Task: estimate the r²SCAN result for Cs2ReCl6 (#225).
Answer: V/N 30.8 Å³ per atom
As measured, it has a volume of 29.96 Å³/atom (diffraction).

Q: What does SevenNet-l3i5 (machine-learned potential) give for MgY2HfO6 (R-3)?
A: The single-crystal elastic constant C44 is 41.79 GPa, the Poisson's ratio (Voigt–Reuss–Hill average) is 0.243, the longitudinal wave velocity of the polycrystalline aggregate is 5.462 km s⁻¹, the shear sound speed (polycrystalline) is 3.184 km s⁻¹ and the θD from the mean sound velocity is 447.6 K.

Q: What does GGA-PBEsol give for BaAgBi (#194)?
A: The unit-cell edge length a is 4.920 Å, the c-axis length is 9.138 Å, the crystallographic density Dx is 7.875 g cm⁻³ and the mean nearest-neighbor separation is 3.109 Å.
Experimentally, BaAgBi (P63/mmc) has a = 4.942, c = 9.125 Å (293 K, diffraction).

Task: estimate the GGA-PBEsol result for Fe4NiGa2 (#166) (+1.5% biaxial strain in the (0001) plane, other dimensions held).
Answer: calculated band gap Eg 0.00 eV

Q: What does WC give for Ag4CuIn3 (#10) (remark: doubtful: it includes the strain energy of another functional's geometry)?
A: The formation enthalpy is 0.03 eV/atom.

Task: estimate the DFT-LDA result for AuCu3-type UAl3 (remark: not the ground state; doubtful).
Answer: mean Fermi velocity ⟨vF⟩ 2.022 10⁵ m/s

Q: What does PBEsol+DMFT give for SnMoS2Se2 (#6) (at 4 GPa)?
A: The maximum PM-phase persistent d-shell moment is 0.333 μB, the highest instantaneous on-site magnetic moment of the d electrons is 1.853 μB and the effective mass enhancement is 1.197.

Q: What does GGA-PBEsol give for MgWN2 (P63/mmc) (+2% biaxial strain in the (0001) plane)?
A: The hole eff. mass (directional harmonic avg.) is 0.351 m₀, the energy relative to the unstrained structure is 16.32 meV/atom and the mean in-plane stress σ∥ (positive = tensile) is 13.76 GPa.

Q: What does r²SCAN give for Ti3V2N4 (C2/m)?
A: The d_min(V–first shell) is 1.967 Å and the first-shell V bond distance (max.) is 2.093 Å.

Task: estimate the r²SCAN result for HfZr6In (#38).
Answer: first-shell Zr bond distance (max.) 3.315 Å

Task: estimate the DFT-LDA result for Pb2Mg3S4Se (#160) (remark: doubtful: it includes the strain energy of another functional's geometry).
Answer: formation enthalpy -1.04 eV/atom

Q: What does optB88-vdW give for TiVO4 (P212121)?
A: The electronic DOS in a window of about ±0.4 eV centered on the Fermi energy is 0.319 states/eV per atom, the spin polarization around the Fermi energy is 80.93 % and the highest spin moment of any atom is 0.964 μB.

Q: What does r²SCAN give for PdPt3Si4 (#2)?
A: The electronic DOS in a window of about ±0.4 eV centered on the Fermi energy is 0.233 states/eV per atom.

Q: What does PET-OMat-S (machine-learned potential) give for InGa2BSb4 (#160)?
A: The V/N is 28.5 Å³ per atom.

Task: estimate the rVV10 result for C4H4TlI3N2 (#2).
Answer: frequency of the lowest Γ-point optical mode (negative values denote imaginary frequencies) 19.89 cm⁻¹

Q: What does r²SCAN give for ordered WSi1.5Ge0.5 (#38) (-2.4% uniaxial strain along [100])?
A: The unit-cell edge length a is 4.475 Å, the b-axis length is 4.597 Å, the c-axis length is 7.931 Å, the crystallographic density Dx is 10.68 g cm⁻³, the mean nearest-neighbor separation is 2.587 Å and the d_min(Ge–first shell) is 2.616 Å.

Q: What does rev-vdW-DF2+SOC give for SnReS2Se2 (#164)?
A: The calculated band gap Eg is 0.00 eV.

Q: What does rev-vdW-DF2 give for HfTe2I2 (P-1)?
A: The V/N is 34.6 Å³ per atom.

Q: What does r²SCAN give for Nb3InC (#63)?
A: The formation enthalpy is -0.39 eV/atom.

Task: estimate the PET-OMat-S (machine-learned potential) result for Ti2Nb3Co5 (#123).
Answer: formation enthalpy -0.21 eV/atom

Q: What does MS1 give for FeCuC5N6O (I4mm) (+1.6% biaxial strain in the (110) plane)?
A: The highest spin moment of any atom is 0.748 μB.

Task: estimate the rev-vdW-DF2 result for VSnS2Se2 (#164).
Answer: V/N 21.7 Å³ per atom

Task: estimate the r²SCAN result for MgCu3S3Te (#156).
Answer: crystallographic density Dx 4.472 g cm⁻³, mean nearest-neighbor separation 2.296 Å, unit-cell edge length a 3.806 Å, c-axis length 25.97 Å and ⟨d⟩ from the Cu site to its 4 NNs 2.354 Å

Q: What does r²SCAN give for L12 Fe3Ga (Pm-3m)?
A: The V/N is 12.1 Å³ per atom.
Experimentally, it has a volume of 12.45 Å³/atom (diffraction).

Q: What does rMGGAC give for BeHg3S4 (#215) (at 1 GPa)?
A: The strong-absorption onset (α = 10 μm⁻¹) is 2.937 eV, the reflectance R at λ = 589 nm is 21.76 %, the refractive index at 589 nm is 2.726, the extinction coefficient at 589 nm is 0.232, the refractive index at 193 nm is 2.242 and the extinction coefficient at 193 nm is 1.404.

Q: What does HSE give for Mg7S2Se2Te3 (#160) (-2.25% biaxial strain in the (11-20) plane, other dimensions held)?
A: The calculated direct gap Eg,dir is 2.388 eV, the energy relative to the unstrained structure is 9.771 meV/atom and the mean in-plane stress σ∥ (positive = tensile) is -2.549 GPa.

Task: estimate the GGA-PBEsol result for TaNb2SiC4 (#156) (P3m1 order with 20% unlike pairs).
Answer: V/N 13.0 Å³ per atom

Task: estimate the PBEsol+DMFT result for Sc2MnCdC (#123) (on the lattice of Sc2MnAuC).
Answer: maximum PM-phase persistent d-shell moment 1.063 μB, highest instantaneous on-site magnetic moment of the d electrons 2.163 μB and effective mass enhancement 1.722

Task: estimate the B3LYP result for NaPbLaBr6 (#143).
Answer: V/N 31.3 Å³ per atom

Q: What does EAM (force field) give for Co2NiAl2 (#160) (remark: without LO-TO splitting)?
A: The top zone-centre optical mode is 332 cm⁻¹.

Task: estimate the GGA-PBEsol result for Ba2LuWO6 (#123) (P4/mmm order with 67% unlike pairs).
Answer: V/N 14.3 Å³ per atom

Q: What does r²SCAN give for ordered Sn0.5Ge0.5O2 (#82)?
A: The calculated band gap Eg is 3.43 eV.